magnesium cadmium oxide (Mg3Cd2O5) (space group C2/m, monoclinic), using the Mg3Zn2O5 cell parameters / DFT-PBEsol / calculated E_gap 2.0 eV
chalcopyrite magnesium silicon phosphide (space group I-42d, tetragonal), -2% uniaxial strain parallel to [110] / DD-r²SCANH / calculated E_gap 2.3 eV; vs experiment: unstrained MgSiP2 (chalcopyrite, I-42d): band gap 2.34 eV (UV-vis-NIR transmittance)
cesium copper cadmium sulfide (CsCuCdS2) (space group Cmme, orthorhombic), using the CsCuCdSe2 cell parameters / DFT (LDA) / calculated E_gap 1.6 eV
magnesium beryllium cadmium sulfide (Mg2BeCdS4) (space group R3m, rhombohedral) / r²SCAN0 / calculated E_gap 4.2 eV
Zn4HgSe4Te (space group Imm2, orthorhombic) / DFT-HSE06 / calculated E_gap 1.4 eV
pyrochlore lutetium titanate / WC / calculated E_gap 2.6 eV
barium scandium fluoride (BaScF5) (space group P4/mmm, tetragonal) / GW (G0W0@PBE) / calculated E_gap 9.1 eV
platinum(II) sulfide (PtS) (space group P42/m, tetragonal), -0.75% (001) biaxial strain / TASK / calculated E_gap 0.6 eV; vs experiment: unstrained PtS (P42/mmc): optical gap 0.8 eV (300 K, direct)
sodium yttrium bismuth telluride (Na2YBiTe4) (space group P2/m, monoclinic), +1% (100) biaxial strain / GW (G0W0@r²SCAN) / calculated E_gap 2.1 eV
MgScPtCu (space group F-43m) / r²SCAN+rVV10 / calculated E_gap 0.0 eV
intermetallic MoNi4 (space group I4/m, tetragonal), -3% (001) biaxial strain / DFT-PBEsol / calculated E_gap 0.0 eV; vs experiment: unstrained MoNi4 (I4/m): band gap 0 eV (metallic, no gap)
indium niobate (InNbO4) (space group Pnc2, orthorhombic), under biaxial strain of +2.4% in the (001) plane, other dimensions fixed / DFT-HSE06 / calculated E_gap 4.6 eV
lutetium tungsten oxide (LuWO4) (space group P2/c, monoclinic), under biaxial strain of +2.4% in the (010) plane, other dimensions fixed / DFT-HSE06 / calculated E_gap 0.0 eV
intermetallic ScTiAl6 (space group P-6m2, hexagonal) / DFT-HSE06 / calculated E_gap 0.0 eV
1T-titanium diselenide, +2.4% uniaxial strain parallel to [1-100] / vdW-DF3-opt1 / calculated E_gap 0.0 eV; vs experiment: unstrained TiSe2 (1T, normal state (1x1x1), P-3m1): band gap 0.07 eV (300 K, earlier equilibrium experiments)
cesium thallium hafnium fluoride (CsTlHfF6) (space group P312, trigonal) / DFT-PBEsol / calculated E_gap 5.1 eV